First-principles data

cadmoselite (CdSe); vdW-DF3-opt2; G_iso: 13.5 GPa; polycrystalline elastic modulus E: 37.0 GPa; Poisson's ratio (polycrystalline average): 0.374; elastic stiffness constant C11: 67.8 GPa; elastic stiffness constant C12: 42.4 GPa; elastic stiffness constant C13: 35.6 GPa [expt.: shear modulus 15.3 GPa, Young's modulus 41 GPa (polycrystal, 298 K), Poisson's ratio 0.37, C11 74.1 GPa, C12 45.2 GPa, C13 39.3 GPa (hexagonal, point group 6mm, single crystal)]
B2 CsCl; PBE+D3; G_iso: 9.78 GPa; polycrystalline elastic modulus E: 24.6 GPa; Poisson's ratio (polycrystalline average): 0.258; elastic stiffness constant C11: 35.4 GPa; elastic stiffness constant C12: 7.7 GPa; elastic stiffness constant C13: 7.7 GPa [expt.: shear modulus 10 GPa (cubic, polycrystal, 293 K), Young's modulus 25 GPa (cubic, polycrystal, 293 K), Poisson's ratio 0.27 (cubic, polycrystal, 293 K), C11 36.64 GPa (CsCl type, single crystal, 298 K, adiabatic), C12 8.82 GPa (CsCl type, single crystal, 298 K, adiabatic)]
Bi2ZnB2O7 (space group Pba2); SCAN; G_iso: 49.1 GPa; polycrystalline elastic modulus E: 128 GPa; Poisson's ratio (polycrystalline average): 0.300; elastic stiffness constant C11: 180 GPa; elastic stiffness constant C12: 69.5 GPa; elastic stiffness constant C13: 75.0 GPa
RhAs3 (space group Im-3); HSEsol; G_iso: 92.1 GPa; polycrystalline elastic modulus E: 228 GPa; Poisson's ratio (polycrystalline average): 0.239; elastic stiffness constant C11: 278 GPa; elastic stiffness constant C12: 79.0 GPa; elastic stiffness constant C13: 79.0 GPa
hexagonal TiB2; PBE+D3; G_iso: 276 GPa; polycrystalline elastic modulus E: 617 GPa; Poisson's ratio (polycrystalline average): 0.117; elastic stiffness constant C11: 688 GPa; elastic stiffness constant C12: 68.8 GPa; elastic stiffness constant C13: 113 GPa [expt.: shear modulus 249 GPa (ceramic), Young's modulus 550 GPa (ceramic, sintered), Poisson's ratio 0.11 (polycrystal), C11 690 GPa (hexagonal, single crystal, 298 K), C12 49 GPa (by resonant ultrasound spectroscopy, on a single crystal), C13 95.25 GPa (single crystal, 300 K)]
Cr2O3 (space group R-3c); optB86b-vdW; G_iso: 98.8 GPa; polycrystalline elastic modulus E: 257 GPa; Poisson's ratio (polycrystalline average): 0.301; elastic stiffness constant C11: 310 GPa; elastic stiffness constant C12: 136 GPa; elastic stiffness constant C13: 181 GPa [expt.: shear modulus 129 GPa, Young's modulus 314 GPa (experimental value quoted through Pina et al.), Poisson's ratio 0.276 (α-Al2O3 type (trigonal), single crystal, 293 K, Hill average, ultrasonic pulse), C11 374 GPa (eskolaite, 298 K), C12 148 GPa (single crystal), C13 175 GPa (single crystal)]
rock-salt NaF; PBE0; G_iso: 32.6 GPa; polycrystalline elastic modulus E: 80.2 GPa; Poisson's ratio (polycrystalline average): 0.230; elastic stiffness constant C11: 102 GPa; elastic stiffness constant C12: 23.4 GPa; elastic stiffness constant C13: 23.4 GPa [expt.: shear modulus 31 GPa (polycrystal, 298 K), Young's modulus 79.01 GPa (single crystal), Poisson's ratio 0.24 (cubic, 293 K, polycrystal average from single-crystal data), C11 97 GPa (NaCl type, single crystal, 300 K), C12 24.2 GPa (single crystal)]
PtAs2 (space group Pa-3); r²SCAN+D3; G_iso: 102 GPa; polycrystalline elastic modulus E: 253 GPa; Poisson's ratio (polycrystalline average): 0.236; elastic stiffness constant C11: 346 GPa; elastic stiffness constant C12: 66.7 GPa; elastic stiffness constant C13: 66.7 GPa
CaFeSi2O6 (space group C2/c); optB88-vdW; G_iso: 59.6 GPa; polycrystalline elastic modulus E: 154 GPa; Poisson's ratio (polycrystalline average): 0.289; elastic stiffness constant C11: 231 GPa; elastic stiffness constant C12: 93.7 GPa; elastic stiffness constant C13: 69.9 GPa [expt.: shear modulus 61 GPa (hedenbergite, single crystal, 298 K, isotropic average)]
monoclinic ZnWO4; MS2; G_iso: 53.3 GPa; polycrystalline elastic modulus E: 144 GPa; Poisson's ratio (polycrystalline average): 0.348; elastic stiffness constant C11: 237 GPa; elastic stiffness constant C12: 112 GPa; elastic stiffness constant C13: 125 GPa
lime (CaO); optB88-vdW; G_iso: 80.2 GPa; polycrystalline elastic modulus E: 195 GPa; Poisson's ratio (polycrystalline average): 0.215; elastic stiffness constant C11: 228 GPa; elastic stiffness constant C12: 57.1 GPa; elastic stiffness constant C13: 57.1 GPa [expt.: shear modulus 76.1 GPa (lime, polycrystal, 298 K, 98% dense, ultrasonic interferometry), Young's modulus 181 GPa (polycrystal, 273 K), Poisson's ratio 0.21 (lime), C11 223 GPa (NaCl type, single crystal, 298 K), C12 60 GPa (lime, single crystal, 298 K)]
NaNO2 (space group Imm2); optB88-vdW; G_iso: 12.3 GPa; polycrystalline elastic modulus E: 32.4 GPa; Poisson's ratio (polycrystalline average): 0.321; elastic stiffness constant C11: 37.0 GPa; elastic stiffness constant C12: 24.6 GPa; elastic stiffness constant C13: 11.4 GPa
La2Zr2O7 (space group Fd-3m); r²SCAN+D4; G_iso: 90.5 GPa; polycrystalline elastic modulus E: 231 GPa; Poisson's ratio (polycrystalline average): 0.276; elastic stiffness constant C11: 284 GPa; elastic stiffness constant C12: 115 GPa; elastic stiffness constant C13: 115 GPa [expt.: shear modulus 94.2 GPa (pyrochlore, ceramic, 298 K, fully dense value, ultrasonic pulse-echo), Young's modulus 236.2 GPa (polycrystal, 95.5% dense, pulse-echo), Poisson's ratio 0.268 (pyrochlore, 298 K, ultrasonic pulse-echo)]
Cr3Si-type V3Ge; DFT-PBE; G_iso: 48.1 GPa; polycrystalline elastic modulus E: 133 GPa; Poisson's ratio (polycrystalline average): 0.380; elastic stiffness constant C11: 246 GPa; elastic stiffness constant C12: 154 GPa; elastic stiffness constant C13: 154 GPa [expt.: C11 296.6 GPa (single crystal, 300 K, ultrasonic pulse technique), C12 104.2 GPa (single crystal, 300 K, ultrasonic pulse technique)]
sylvite (KCl); B3LYP; G_iso: 9.63 GPa; polycrystalline elastic modulus E: 24.2 GPa; Poisson's ratio (polycrystalline average): 0.256; elastic stiffness constant C11: 36.8 GPa; elastic stiffness constant C12: 6.4 GPa; elastic stiffness constant C13: 6.4 GPa [expt.: shear modulus 10.2 GPa (polycrystal, 99% dense), Young's modulus 24.25 GPa (NaCl structure, polycrystal, 298 K, Voigt-Reuss-Hill average of single-crystal constants, from single-crystal elastic constants), Poisson's ratio 0.29 (rocksalt), C11 40.9 GPa (single crystal, 298 K, adiabatic), C12 7.05 GPa (adiabatic)]
ZrSiS (space group P4/nmm); DFT-r2SCAN; G_iso: 94.6 GPa; polycrystalline elastic modulus E: 230 GPa; elastic stiffness constant C11: 273 GPa; elastic stiffness constant C12: 70.9 GPa; elastic stiffness constant C13: 80.4 GPa; elastic stiffness constant C33: 202 GPa
CdSb (space group Pbca); vdW-DF3-opt2; G_iso: 18.0 GPa; polycrystalline elastic modulus E: 47.4 GPa; Poisson's ratio (polycrystalline average): 0.317; elastic stiffness constant C11: 61.9 GPa; elastic stiffness constant C12: 33.3 GPa; elastic stiffness constant C13: 28.4 GPa
matlockite-type BaClF (space group P4/nmm); RPBE; G_iso: 14.7 GPa; polycrystalline elastic modulus E: 38.4 GPa; Poisson's ratio (polycrystalline average): 0.307; elastic stiffness constant C11: 56.2 GPa; elastic stiffness constant C12: 18.2 GPa; elastic stiffness constant C13: 25.9 GPa [expt.: C11 71.9 GPa (sound velocities), C12 28.2 GPa (sound velocities), C13 31.9 GPa (sound velocities)]
γ-CuI (space group F-43m); DFT-r2SCAN; G_iso: 15.8 GPa; polycrystalline elastic modulus E: 42.2 GPa; Poisson's ratio (polycrystalline average): 0.339; elastic stiffness constant C11: 55.9 GPa; elastic stiffness constant C12: 37.7 GPa; elastic stiffness constant C13: 37.7 GPa [expt.: C11 45.1 GPa (sphalerite), C12 30.7 GPa (sphalerite)]
Ca5(PO4)3F (space group P6_3/m); BLYP; G_iso: 35.2 GPa; polycrystalline elastic modulus E: 91.4 GPa; Poisson's ratio (polycrystalline average): 0.296; elastic stiffness constant C11: 116 GPa; elastic stiffness constant C12: 30.4 GPa; elastic stiffness constant C13: 62.1 GPa [expt.: shear modulus 46.6 GPa (fluorapatite, isotropic polycrystal average), Young's modulus 120 GPa (single crystal), Poisson's ratio 0.28 (apatite, powder, natural mineral, isotropic compact, extrapolated from high pressure to full density, ultrasonic wave propagation), C11 150.5 GPa (fluorapatite, single crystal, 298 K, natural Durango crystal, adiabatic, ultrasonic pulse superposition), C12 44.5 GPa (fluorapatite, single crystal, 298 K, natural crystal, ultrasonic pulse superposition), C13 56 GPa (fluorapatite, 298 K)]
Fe3Al2Si3O12 garnet; r²SCAN+U; G_iso: 96.5 GPa; polycrystalline elastic modulus E: 245 GPa; Poisson's ratio (polycrystalline average): 0.272; elastic stiffness constant C11: 307 GPa; elastic stiffness constant C12: 114 GPa; elastic stiffness constant C13: 118 GPa [expt.: shear modulus 99 GPa (almandine garnet), Young's modulus 241.8 GPa (almandine), Poisson's ratio 0.27 (almandine, 298 K, average over crystal directions), C11 304.8 GPa (almandine garnet, single crystal, 293 K, natural garnet), C12 112.3 GPa (almandine garnet, single crystal, 293 K, natural garnet)]
CuAu-type NbIr; vdW-DF2; G_iso: 85.9 GPa; polycrystalline elastic modulus E: 227 GPa; Poisson's ratio (polycrystalline average): 0.325; elastic stiffness constant C11: 360 GPa; elastic stiffness constant C12: 119 GPa; elastic stiffness constant C13: 157 GPa [expt.: Young's modulus 268 GPa (L1_0)]
ulexite (NaCaB5O6(OH)6·5H2O); vdW-DF-cx; G_iso: 19.5 GPa; polycrystalline elastic modulus E: 50.1 GPa; Poisson's ratio (polycrystalline average): 0.284; elastic stiffness constant C11: 81.3 GPa; elastic stiffness constant C12: 17.8 GPa; elastic stiffness constant C13: 20.3 GPa
bcc V; vdW-DF2; G_iso: 21.3 GPa; polycrystalline elastic modulus E: 61.2 GPa; Poisson's ratio (polycrystalline average): 0.439; elastic stiffness constant C11: 235 GPa; elastic stiffness constant C12: 134 GPa; elastic stiffness constant C13: 134 GPa [expt.: shear modulus 47 GPa (300 K), Young's modulus 128 GPa (293 K), Poisson's ratio 0.36 (bcc), C11 228 GPa (single crystal), C12 119 GPa (single crystal, 300 K)]